Calculated properties

## orthorhombic SnSi2O6 in No. 21, -1.5% biaxial strain in the (100) plane
PW91 results
electron effective mass: 0.73 electron masses

## monoclinic Sn3In2Ag2Au3 in No. 6
SevenNet-l3i5 (machine-learned potential) results
formation energy: -0.1 eV per atom

## monoclinic tungsten trioxide (WO3) in No. 14
TPSS results
remark: doubtful
electron effective mass: 0.39 electron masses

## monoclinic ZrHfN in No. 6, -1.5% biaxial strain in the (001) plane
optB88-vdW results
density of states within about 0.4 eV of the Fermi level: 0.486 states/eV per atom

## monoclinic Cu2H2OS in No. 6, -0.8% biaxial strain in the (001) plane
MACE-MPA-0 (machine-learned potential) results
energy relative to the unstrained cell: 0.239 meV/atom
mean in-plane stress, positive in tension: -0.383 GPa

## orthorhombic NiMoHf in No. 74
SevenNet-0 (machine-learned potential) results
lowest optical phonon at the zone centre (negative if imaginary): 22.47 cm⁻¹

## tetragonal CoCdO3 in No. 123, at 2 GPa
PET-OMat-S (machine-learned potential) results
volume: 11 Å³ per atom

## stannite-type CZTSe
DFT (LDA) results
remark: without LO-TO splitting
highest zone-center phonon: 240 cm⁻¹
experiment: Cu2ZnSnSe4 (I-4): highest zone-centre phonon 236 cm⁻¹ (powder, Raman)

## Mn2CoNi in P4/mmm
DFT-r2SCAN results
magnetic moment: 2.3 μB per atom

## S in P3221
PBE+D3(BJ) results
electron effective mass: 1.29 electron masses

## monoclinic Al6CuAuHf4 in No. 12
PET-OMat-S (machine-learned potential) results
volume: 17 Å³ per atom

## orthorhombic Sn2Cu3Co3 in No. 38, -4.5% biaxial strain in the (001) plane
RPBE results
density of states within about 0.2 eV of the Fermi level: 0.964 states/eV per atom
spin polarisation near the Fermi level: -50.58 %
largest spin moment on one atom: 1.018 μB

## GaSBr, 2D sheet, -0.5% biaxial strain in its plane
PBE0@PBE results
electron affinity: 4.2 eV

## cubic LiNa3Cl4 in No. 215
MS2 results
remark: doubtful
hole mass (harmonic mean over directions): 2.370 m_e

## zinc silicate phase II
PBE0@PBE results
computed band gap: 5.2 eV
experiment: Zn2SiO4 (willemite, R-3): band gap 5.4 eV

## monoclinic Nb3AsP2 in No. 8, Cm order with 25% unlike pairs
DFT-PBE results
volume: 17 Å³ per atom

## La2LuAlO6 in C2/m
DFT-PBEsol results
electron effective mass: 1.04 electron masses

## orthorhombic AlGaAs2 in No. 26
GFN1-xTB (tight binding) results
volume: 23 Å³ per atom

## LiNbO3 in C2/c
DFT-PBEsol results
lattice constant a: 5.581 Å
lattice constant b: 8.729 Å
lattice constant c: 9.815 Å
density: 4.115 g/cm³
mean distance to the nearest neighbour: 1.942 Å
β of the conventional cell: 93.40 °
experiment: LiNbO3 (R3c): density 4.64 g/cm³ (298 K)

## GeC in Cm
DFT-PBE results
volume: 12 Å³ per atom

## tetragonal Sn4SeTe3 in No. 123, -4.5% biaxial strain in the (001) plane, other dimensions held
DFT-r2SCAN results
energy relative to the unstrained cell: 61.95 meV/atom
mean in-plane stress, positive in tension: -8.133 GPa

## hexagonal In3Co4Au in No. 187
DFT-r2SCAN results
density of states within about 0.2 eV of the Fermi level: 0.680 states/eV per atom
spin polarisation near the Fermi level: -56.66 %
largest spin moment on one atom: 2.145 μB

## monoclinic BaSbCl in No. 9, +1% uniaxial strain along [010]
SevenNet-0+D3(BJ) (machine-learned potential) results
remark: doubtful: it relaxed to a cell whose proportions differ from the given one's by over 8%; without LO-TO splitting
highest zone-center phonon: 176 cm⁻¹

## BAlN2 in P-4m2
DFT-PBE results
computed band gap: 3.1 eV